compound  space group  theory  remark  average volume per atom [Å³ per atom]  experimental value
minium (trilead tetraoxide)  -  PBE0  -  18.9  volume = 18.20 Å³/atom (293 K, diffraction)
orthorhombic GeTe4Zr  No. 36  BLYP  it relaxed far from the starting structure  63.5  volume = 29.04 Å³/atom (150 K, diffraction)
tetragonal cobalt(II) antimonate  No. 136  optB86b-vdW  -  11.5  volume = 11.14 Å³/atom (diffraction)
orthorhombic AuCdCsS2  No. 67  vdW-DF2  -  31.8  volume = 27.93 Å³/atom (diffraction)
rhombohedral AgBiP2Se6  No. 148  r2SCAN-L  -  27.1  volume = 25.30 Å³/atom (293 K, diffraction)
zircon-type gadolinium orthovanadate  -  AM05  -  13.6  volume = 13.86 Å³/atom (293 K, diffraction)
monoclinic Ba2Cu3NaS5  No. 12  revPBE  -  22.4  volume = 21.35 Å³/atom (293 K, diffraction)
B2 AuEr  -  SCAN  -  21.5  volume = 21.94 Å³/atom (diffraction)
Zr5Pb3  P63/mcm  revPBE  -  24.2  volume = 23.04 Å³/atom (diffraction)
rhombohedral scandium trichloride  No. 148  r2SCAN  -  27.6  volume = 26.11 Å³/atom (293 K, diffraction)
Heusler Co2TiAl  Fm-3m  revPBE+D3  -  11.8  -
tetragonal Ag5CsTe3  No. 136  revTPSS  -  26.5  volume = 27.51 Å³/atom (diffraction)